Computed values

Formula	Symmetry	System	Functional	Remark	Result	experiment
wurtzite GaSb	-	-	DFT-PBE	without LO-TO splitting	highest zone-center phonon 213 cm-1	GaSb (zinc blende, F-43m): highest zone-centre phonon = 225.6 cm⁻¹ (Raman scattering)
ZnB2CSi	Pmn21	uniaxial [100] strain of +2.4%	CHGNet 0.3.0 (machine-learned potential)	doubtful: it relaxed to a cell whose proportions differ from the given one's by over 8%	energy relative to the unstrained cell 3.864 meV/atom; uniaxial stress, positive in tension 4.314 GPa	-